Benchmark for Na3Mn(CO3)(PO4) (P21/m)

Volume: lab: 12.04 Å³/atom (diffraction); 12.01 Å³/atom (300 K, diffraction) | calculated: GGA-PBEsol 11.98 Å³/atom; PET-OMat-S (machine-learned potential) 12.49 Å³/atom; r2SCAN meta-GGA 11.75 Å³/atom; r2SCAN+U 11.87 Å³/atom; MACE-MPA-0 (machine-learned potential) 12.56 Å³/atom; r2SCAN+U+rVV10 11.69 Å³/atom
Density: lab: 2.9 g/cm³ (sidorenkite) | calculated: r2SCAN+U 3 g/cm³; r2SCAN+U+rVV10 3.05 g/cm³; GGA-PBEsol 2.974 g/cm³